Zr₂AuAl₃ in R-3m / AM05 / volume 17.4 Å³ per atom
Zn2ZrO4 in Imma / SevenNet-l3i5+D3(BJ) (machine-learned potential) / volume 12.1 Å³ per atom
Sc₆SiGe₂Se₃ in C2/m / DFT (r2SCAN) / volume 20.8 Å³ per atom
CaPt₃Cu₂ in P6/mmm / LAK / volume 17.7 Å³ per atom
rock-salt InP in Fm-3m / DFT (LDA) / volume 19.9 Å³ per atom [experiment: InP (F-43m): volume 25.41 Å³/atom (diffraction)]
ordered PbSe₀.₂Te₀.₈ in C2/m, (010)-plane biaxial strain: +2% / GFN1-xTB (tight binding) / volume 29.9 Å³ per atom
Cs4Na4PoTe3 in I4mm / PET-MAD-S 1.6 (machine-learned potential) / volume 40.6 Å³ per atom
ZnZrN₂ in I-42d / DFT-PBEsol / volume 13.4 Å³ per atom